formula	symmetry	system	theory	volume [Å³/atom]	measured
A15 Mo3Ga	Pm-3n	-	PET-OMAD-S (machine-learned potential)	14.8	volume = 15.05 Å³/atom (45 K, diffraction)
manganese iron nickel oxide MnFeNiO<sub>4</sub>	Imma	-0.8% uniaxial deformation along [100]	DFT (PBEsol)	9.8	-